Simulation summary

Calculations on a neutral Mn vacancy in MnS [Fm-3m] (32-atom cell) with DFT-LDA yield a density of states within about 0.4 eV of the Fermi level of 0.826 states/eV per atom, a spin polarisation near the Fermi level of -31.79 %, a net spin moment of the cell of 51.05 μB and a largest spin moment on one atom of 3.227 μB.

With SCAN, we obtain for the Pb_Ti defect (site 2 of 2) in HfN4Ti3 [Cmmm, orthorhombic] (Pb doping level: 16.7%) a density of states within about 0.4 eV of the Fermi level of 0.461 states/eV per atom.

With DFT (PBE), we obtain for N2TiZr(11-20) surface [R-3m, rhombohedral] (9.3 Å thin film) (remark: doubtful: it includes the strain energy of another functional's geometry) a surface energy of 2.5 J/m².

With PBE+D3(BJ), we obtain for HfSnSe4 [P2/m] a density of states within about 0.2 eV of the Fermi level of 0.225 states/eV per atom.

Calculations on the neutral Ta_i defect in Hf2O8TaZr [Amm2, orthorhombic] (calculated in a cell of 24 atoms) with DFT (PBEsol) (remark: doubtful) yield a density of states within about 0.4 eV of the Fermi level of 0.282 states/eV per atom.

With MACE-MPA-0 (machine-learned potential), we obtain for P3Ru3ScZr2 [Amm2, orthorhombic] a volume of 15 Å³ per atom.

With MACE-MPA-0 (machine-learned potential), we obtain for rhombohedral perovskite lanthanum gallate(11-20) surface (8.3 Å thin film) a surface energy of 0.9 J/m².

With LDA+U, we obtain for a two-dimensional (2D) nanosheet of VOCl (vanadium(III) oxide chloride) [Pmmn, orthorhombic] (1L nanosheet) an ionization potential of 6.8 eV.

With DFT (PBEsol), we obtain for STeZn2(11-20) surface [R3m, rhombohedral] (6.1 Å thin film) an electron affinity of 3.8 eV.

With PBE+D3(BJ), we obtain for HfSSe [P2_1/m, monoclinic] a formation energy of -1.5 eV per atom.

Measurements on BiSeI (Pnma) find a formation enthalpy of -102.4 kJ/mol (powder, 298 K, EMF with an ionic-liquid electrolyte). Calculations on BiSeI (bismuth selenoiodide) [Pnma, orthorhombic] with DFT (PBEsol) yield a formation energy of -0.5 eV per atom.

Calculations on CMoW(010) surface [P2_12_12, orthorhombic] (5.2 Å thin film) with DFT (PBE) yield a mean distance to the nearest neighbour of 2.075 Å, a distance between the film's outermost nuclei of 3.791 Å and a shortest distance between two atoms of 2.067 Å.

Calculations on 3C-silicon carbide(110) surface [F-43m, cubic] (H-capped slab of thickness 12.3 Å) with DFT (PBEsol) yield an ionization potential of 5.1 eV.

With HSE06 hybrid DFT, we obtain for In substituting for Sn (site 2 of 4) in SnGe [P3m1] (under +1% of biaxial strain in the (0001) plane, 6.25% In) (remark: doubtful) a net spin moment of the cell of 0.500 μB and a largest spin moment on one atom of 0.081 μB.

Calculations on the (100) surface of AlB2N3 [I-4m2] (6.8 Å film) with DFT (PBEsol) yield an electron affinity of 4.0 eV.

Calculations on the Cd_Ga defect (site 1 of 2) in ε-gallium(II) selenide (on 1 of 16 sublattice sites) with PBEsol+D3(BJ) (remark: doubtful: the moment doesn't fit the electron count, so bands are partly filled on this k-mesh) yield a net spin moment of the cell of 0.547 μB and a largest spin moment on one atom of 0.047 μB.